We ran r2SCAN on Al4GeO8 (001) in C2/m (22.7 Å thick) and found that its surface energy γ is 1.7 J/m2.

We ran PET-OMat-S (machine-learned potential) on Al-site Sn (site 2 of 2) in ordered AlAs0.5Sb0.5 in P2 (sublattice concentration 1/12) and found that its substitution energy is 0.9 eV.

When CdHfRe2Fe2 in Pm is calculated with MACE-MPA-0 (machine-learned potential), the formation energy per atom is 0.0 eV/atom.

We ran HSE06 on ordered LiZnAs0.25P0.75 in P-43m and found that its calculated bandgap is 1.6 eV.

When Al3InN4 in P-43m is calculated with PET-OMat-S+D3(BJ) (machine-learned potential), the G_VRH is 99.10 GPa, the E_Hill is 251.4 GPa, the enthalpy of mixing ΔH_mix from the F-43m end members AlN and InN is 57.07 meV per atom, the ν_VRH is 0.269, the Vickers hardness (empirical model) is 14.96 GPa and the longitudinal wave velocity of the polycrystalline aggregate is 8.338 km s⁻¹.

We ran LAK on the (110) surface of chalcopyrite AgInSe2 in I-42d (8.6 Å film) and found that its E_vac − E_VBM is 5.9 eV.

We ran PBEsol on AgCu2 in P-3m1 and found that its average volume per atom is 13 Å3/atom.

We ran rSCAN on a neutral B-on-P antisite (site 1 of 2) in AlB2As2P in P3m1 (48-atom cell, from the pure elements) (remark: doubtful: it includes the strain energy of another functional's geometry) and found that its energy of formation is 2.5 eV.

We ran PW91 on LT-GePtTi (110) (10.5 Å thick) (remark: doubtful: it includes the strain energy of another functional's geometry) and found that its surface energy γ is 1.9 J/m2.

When an atomically thin sheet of C in R-3m (layer count 4) is calculated with LDA, the cleaving energy is 0.2 J/m2.

When AgAu3 in P-3m1 is calculated with LDA, the volumetric mass density is 17.66 g/cc, the average distance from each atom to its closest neighbor is 2.840 angstrom, the lattice parameter a is 2.840 angstrom, the unit-cell parameter c is 9.405 angstrom, the mean nearest-neighbour (NN) distance of gold for a coordination number of 12 is 2.858 angstrom and the mean nearest-neighbour (NN) distance of silver for a coordination number of 12 is 2.840 angstrom.

We ran PBE on C3MoNbW (010) in Amm2 (8.9 Å thick) and found that its average DOS within approximately ±0.2 eV of the Fermi level is 0.558 states/eV per atom.

We ran BLYP on FeSbTi (110) in F-43m (4.2 Å thick) and found that its electron work function is 3.5 eV.

We ran r2SCAN on a neutral W vacancy (site 2 of 2) in MoReS8W2 in Pmm2 (24-atom supercell, elemental reference states) (remark: doubtful: it includes the strain energy of another functional's geometry) and found that its energy of formation is 6.0 eV.

When an atomically thin sheet of 3R-S2W in R3m (thickness 1 layer) is calculated with r²SCAN+D3(BJ), the CBM depth below vacuum is 4.0 eV.

We ran PBEsol on B2Mo2P2TaW3 in Pm and found that its mean nearest-neighbour (NN) distance of molybdenum for a coordination number of 4 is 2.345 angstrom and its mean nearest-neighbour (NN) distance of tantalum for a coordination number of 4 is 2.343 angstrom.

When AlGa3N4 in P-43m is calculated with GW (G0W0 from PBE), the calculated bandgap is 3.7 eV. In experiments on Al0.25Ga0.75N (alloy, amorphous), the optical gap is 4.1 eV (film, from transmission cutoff near 300 nm, UV-visible transmission).

When a neutral O vacancy (site 2 of 4) in ordered Hf0.75Zr0.25O2 in P-4m2 (supercell size: 48 atoms) is calculated with LDA, the average outward breathing displacement of the defect's nearest neighbours is -0.047 angstrom and the largest displacement magnitude among host-lattice atoms is 0.085 angstrom.

We ran RPBE on a neutral O vacancy (site 2 of 3) in GeSi3O8 in Cmmm (24-atom cell, from the pure elements) (remark: doubtful: it includes the strain energy of another functional's geometry) and found that its energy of formation is 4.4 eV.

When InAlO3 in R3 is calculated with PBEsol, the single-crystal elastic constant C44 is 61.77 GPa and the frequency of the highest optical mode at Γ in the computed cell is 672.9 cm-1.

When a neutral O vacancy (next to 1 Ge and 2 Hf) in GeHfO4 in Cmmm ((010) biaxial strain ε = -0.8% (indexed on the ordered crystal's axes), 24 atoms per cell, elemental reference states) is calculated with MACE-MPA-0 (machine-learned potential), the energy of formation is 5.4 eV.

We ran mBJ on AsCa12N4P3 in Pm and found that its effective mass of electrons is 0.58 m₀.

We ran PBE on neutral antisite Ti on the Ta sublattice (site 1 of 2) in C5NbTa2Ti2 in Cm (30-atom supercell, elemental reference states) and found that its energy of formation is -0.5 eV.

When Ge2Si2VW in P4/mmm is calculated with r2SCAN, the lattice parameter a is 3.233 angstrom, the unit-cell parameter c is 7.959 angstrom, the volumetric mass density is 8.709 g/cc, the average distance from each atom to its closest neighbor is 2.560 angstrom and the shortest interatomic distance is 2.451 angstrom.

When ordered YSc1.5Al0.5N3 in C2/m is calculated with PET-OMat-S (machine-learned potential), the formation energy per atom is -1.7 eV/atom.

When ordered Sc0.6In0.4N (100) in C2/m (18.6 Å thick) is calculated with LDA, the E_vac − E_VBM is 3.9 eV.

We ran PBE+D3 on ordered Mg0.25Zn0.75O in R-3m and found that its calculated bandgap is 1.4 eV. Measurements on Mg0.25Zn0.75O (alloy, P63mc) find a band gap of 3.83 eV (film, optical absorption).

We ran PBE on TaNbN2 in P-6 and found that its lattice parameter a is 5.235 angstrom, its unit-cell parameter c is 5.838 angstrom, its volumetric mass density is 10.85 g/cc, its average distance from each atom to its closest neighbor is 2.088 angstrom and its mean nearest-neighbour (NN) distance of niobium for a coordination number of 6 is 2.181 angstrom.

We ran PBE+D3(BJ) on ordered AlAs0.5P0.5 (010) in Pmc2_1 (20.4 Å thick) and found that its calculated E_g^dir is 1.650 eV.

We ran revPBE on AgInTi2 (110) in P4mm (9.3 Å thick) and found that its average DOS within approximately ±0.2 eV of the Fermi level is 1.170 states/eV per atom.

When ordered InP0.6Sb0.4 (100) in Imm2 (8.6 Å thick) is calculated with PBEsol+D3(BJ) (remark: doubtful: it includes the strain energy of another functional's geometry), the surface energy γ is 0.8 J/m2.

When a neutral Al vacancy (site 2 of 3) in TiTaAgAl3 in Amm2 (36-atom cell, from the pure elements) is calculated with SevenNet-l3i5 (machine-learned potential), the energy of formation is 1.8 eV.